DFT results

Task: estimate the DFT-r2SCAN result for Zn<sub>2</sub>SeTe in R3m.
Answer: calculated largest spacing between adjacent energy levels near the Fermi level 1.037 eV and calculated energy gap between occupied and unoccupied states 1.037 eV
Experimentally, ZnSe0.5Te0.5 (alloy, F-43m) has a band gap of 2.3 eV.

Task: estimate the HISS result for a P substitutional on O (site 1 of 3) in Ruddlesden–Popper Sr<sub>3</sub>Ti<sub>2</sub>O<sub>7</sub> in I4/mmm (substituted fraction x = 1/28).
Answer: calculated largest spacing between adjacent energy levels near the Fermi level 2.037 eV, calculated energy gap between occupied and unoccupied states 2.037 eV, total magnetic moment per cell 1 μ_B and max. atomic spin moment m<sub>s</sub> 0.477 μ_B
Experiment gives undoped Sr3Ti2O7 (I4/mmm) a band gap of 3.44 eV (powder, 295 K, diffuse reflectance).

Q: What does EV93 give for a neutral O vacancy (site 4 of 4) in MgZn7O8 in C2 (32-atom cell)?
A: The calculated largest spacing between adjacent energy levels near the Fermi level is 1.919 eV and the calculated energy gap between occupied and unoccupied states is 1.919 eV.

Task: estimate the DD-RSH-CAM result for zinc-blende GaSb in F-43m.
Answer: calculated largest spacing between adjacent energy levels near the Fermi level 0.774 eV and calculated energy gap between occupied and unoccupied states 0.774 eV
In experiments on GaSb (F-43m), the band gap is 0.81 eV (zincblende, 4 K).

Q: What does DFT-HSE06 give for Se substituting for Sn in 2H-SnS2 in P-3m1 (1 in 9)?
A: The calculated largest spacing between adjacent energy levels near the Fermi level is 2.181 eV and the calculated energy gap between occupied and unoccupied states is 2.181 eV.
Experiment gives SnS2 (P-3m1) a band gap of 2.28 eV (single crystal, p-type, halogen-free vapor transport, 5% excess sulfur).

Q: What does DFT (LDA) give for a Pd substitutional on Si in 2H-silicon carbide (substituted fraction x = 1/24)?
A: The calculated largest spacing between adjacent energy levels near the Fermi level is 1.156 eV and the calculated energy gap between occupied and unoccupied states is 0.154 eV.
In the lab, undoped SiC (2H, P63mc) shows a band gap of 3.2 eV.

Q: What does DFT-HSE06 give for a Mo substitutional on Sn (3-fold site) in Sn<sub>3</sub>O<sub>4</sub> (tritin tetroxide) in P2<sub>1</sub>/c (substituted fraction x = 1/12) (remark: doubtful: the moment doesn't fit the electron count, so bands are partly filled on this k-mesh)?
A: The calculated largest spacing between adjacent energy levels near the Fermi level is 0.546 eV, the calculated energy gap between occupied and unoccupied states is 0.000 eV, the total magnetic moment per cell is 2.25 μ_B and the max. atomic spin moment m<sub>s</sub> is 1.483 μ_B.
Measurements on Sn3O4 (P21/c) find a band gap of 2.46 eV (powder, nanostructure, UV-vis diffuse reflectance).

Q: What does MVS give for BaWO<sub>4</sub> (barium tungstate) in C2/c?
A: The calculated largest spacing between adjacent energy levels near the Fermi level is 5.503 eV and the calculated energy gap between occupied and unoccupied states is 5.503 eV.

Q: What does SCAN0 give for langasite-type Ba<sub>3</sub>Ga<sub>3</sub>Si<sub>2</sub>NbO<sub>14</sub> (remark: doubtful: the cell isn't fully relaxed)?
A: The calculated largest spacing between adjacent energy levels near the Fermi level is 6.455 eV and the calculated energy gap between occupied and unoccupied states is 6.455 eV.

Task: estimate the DSH result for a Fe substitutional on Li (3-fold site) in anticotunnite lithium oxide (substituted fraction x = 1/16) (remark: doubtful).
Answer: calculated largest spacing between adjacent energy levels near the Fermi level 4.245 eV
As measured, undoped Li2O (Fm-3m) has a band gap of 8.0 eV.

Q: What does DFT-HSE06 give for a neutral As vacancy (site 2 of 2) in CdAs2 in Pna21 (24-atom cell)?
A: The calculated largest spacing between adjacent energy levels near the Fermi level is 0.309 eV and the calculated energy gap between occupied and unoccupied states is 0.000 eV.
Experimentally, undoped CdAs2 (I4122) has a band gap of 1.0 eV (approximate value, crystalline).

Q: What does DFT-PBEsol give for Ga<sub>2</sub>S<sub>3</sub> (gallium(III) sulfide) in Cm?
A: The calculated largest spacing between adjacent energy levels near the Fermi level is 1.392 eV and the calculated energy gap between occupied and unoccupied states is 1.392 eV.
As measured, Ga2S3 (monoclinic, Cc) has a band gap of 3.05 eV (single crystal, 300 K, thermoreflectance).